Calculated properties

| Formula | Space group | Case | experiment | Method | Remark | Result |
|---|---|---|---|---|---|---|
| LiIrGa2 | Fm-3m, no. 225 | (110) face, 8.5 Å film | - | LDA | - | density of states within about 0.2 eV of the Fermi energy 0.398 states/eV per atom |
| Nb4PBr | P4mm, no. 99 | (110) face, 7.1 Å film | - | PBE | - | theoretical band-gap energy 0.00 eV |
| CoPdNi2 | C2/m | (010) surface, 3.9 Å film | - | PBE | - | vacuum work function 4.50 eV |
| MgZn2S2Se | P3m1, no. 156 | (11-20) face, 7.9 Å film | - | PET-OMAD-S (machine-learned potential) | - | surface energy γ 0.42 J m-2 |
| Ru2Cu3Al5 | C2/m, no. 12 | (110) face, 7.9 Å film | - | r²SCAN | - | vacuum work function 4.54 eV |
| NaLiC2 | C2, no. 5 | neutral H_i center, 24-atom cell | - | r²SCAN | - | total magnetization of the cell 1 μB; largest atomic spin magnetic moment 0.335 μB |
| α-lead(II) oxide | P4/nmm, no. 129 | atomically thin sheet, 2 layers | - | rev-vdW-DF2 | - | electron affinity χ 2.48 eV |
| Pt6SiGe2 | P-6, no. 174 | - | - | LDA | - | theoretical band-gap energy 0.00 eV |
| Cd2ZnS2Se | I-4m2, no. 119 | (100) face, 4.1 Å film | - | rev-vdW-DF2 | doubtful: it includes the strain energy of another functional's geometry | surface energy γ 0.41 J m-2 |
| GeSi3C3Sn | P3m1, no. 156 | neutral V_Ge center, under -1.5% of biaxial strain in the (0001) plane (on the ordered crystal's own axes), 32-atom cell | - | PBE | doubtful | density of states within about 0.4 eV of the Fermi energy 0.107 states/eV per atom |
| molybdenum diphosphide (MoP2) | Cmc21, no. 36 | - | - | PBEsol | - | density of states within about 0.2 eV of the Fermi energy 0.166 states/eV per atom |
| MoNbS2Se2 | P-6m2, no. 187 | neutral V_Mo center, 24-atom cell | - | vdW-DF-cx | - | density of states within about 0.4 eV of the Fermi energy 0.784 states/eV per atom |
| anhydrite (calcium sulfate) | Cmcm, no. 63 | (001) face, 7.0 Å film | - | HSE06 | - | ionisation energy 8.36 eV |
| ZrSnS2Se2 | - | sheet | - | PBE | - | lattice constant a 3.730 Å; lattice parameter b 6.581 Å; vertical distance between the top and bottom atoms 3.294 Å |
| YFe3 | R-3m, no. 166 | Co_Fe center (site 1 of 3), 11.1% Co | - | LDA | - | density of states within about 0.4 eV of the Fermi energy 1.224 states/eV per atom; electron spin polarization in an energy window around EF -18.31 %; total magnetization of the cell 12.94 μB; largest atomic spin magnetic moment 1.819 μB |
| WMo2Ge4Si2 | C2/m, no. 12 | (001) face, 6.2 Å film | - | PBE | - | vacuum work function 4.42 eV |
| Heusler Co2MnSi | Fm-3m | (110) surface, 5.8 Å film | - | PBE | - | density of states within about 0.2 eV of the Fermi energy 0.806 states/eV per atom; electron spin polarization in an energy window around EF 13.07 %; largest atomic spin magnetic moment 3.254 μB |
| GaAlAsSb | R3m, no. 160 | (11-20) face, 12.6 Å film | - | PBEsol | - | electron affinity χ 4.21 eV |
| clinopyroxene MgGeO3 | C2/c | Li substituting for Mg (site 1 of 2), 25% Li | undoped MgGeO3 (Pbca): optical gap 5.68 eV (polycrystal, 295 K, diffuse reflectance) | PBE0@PBE | - | theoretical max. energy gap near EF 2.723 eV; theoretical HOMO-LUMO gap 2.225 eV; total magnetization of the cell 1 μB; largest atomic spin magnetic moment 0.256 μB |
| W3MoTe8 | P-6m2, no. 187 | As_Te center (site 1 of 4), 12.5% As | - | r²SCAN | doubtful: the cells may differ in a second way, such as a distortion that only some of them made, so their differences needn't come from the stated change | total magnetization of the cell 0.406 μB; largest atomic spin magnetic moment 0.201 μB |
| D022-TiGa3 | I4/mmm, no. 139 | (100) face, 3.8 Å film | - | SCAN | - | vacuum work function 4.23 eV |
| CdSiBi2 | I-42d, no. 122 | (110) face, 9.2 Å film | - | r²SCAN | - | theoretical minimum vertical band gap 0.413 eV |
| GeCSi6 | Cm, no. 8 | (010) face, 9.3 Å film | - | PBE | - | density of states within about 0.2 eV of the Fermi energy 0.251 states/eV per atom |
| HfTiGe2Si2 | F222, no. 22 | - | - | PET-OMat-S (machine-learned potential) | - | bulk modulus K 122 GPa |
| Th2SiGe | Pmc21, no. 26 | (010) face, 5.9 Å film | - | PET-MAD-S 1.6 (machine-learned potential) | - | surface energy γ 1.45 J m-2 |
| ScInN2 | P4/mmm, no. 123 | - | - | PBEsol | doubtful: it includes the strain energy of another functional's geometry | ScN–InN mixing energy (Fm-3m endmembers as reference) 76.12 meV atom⁻¹ |
| Nb2O5 | Pmmn | (010) surface, 19.5 Å film | - | MACE-MPA-0 (machine-learned potential) | - | surface energy γ 0.69 J m-2 |
| quartz (silica) | P3221, no. 154 | (0001) face, 9.1 Å film | SiO2 (phase not stated): electron affinity 0.9 eV | PBE+D4 | - | electron affinity χ 4.62 eV |
| tetratantalum hafnium pentacarbide (HfTa4C5) | C2/m, no. 12 | (100) face, 9.1 Å film | - | PBEsol | - | surface energy γ 3.95 J m-2 |
| Li2NiW2O8 | P-1 | - | a = 4.903, b = 5.597, c = 5.836 Å (powder XRD, on the paper's own axes) | PBE | - | lattice constant a 4.955 Å; lattice parameter b 5.633 Å; c-axis length 5.885 Å |
| potassium bismuthate (KBiO3) | R-3, no. 148 | - | - | PBE | - | mean electronic dielectric constant ε∞ 4.173; orientationally averaged refractive index in the long-wavelength limit 2.043 |
| rock-salt AgCl | Fm-3m | (001) surface, 8.4 Å film | AgCl (Fm-3m): electron affinity 3 eV | HSE06@PBE | - | electron affinity χ 4.09 eV |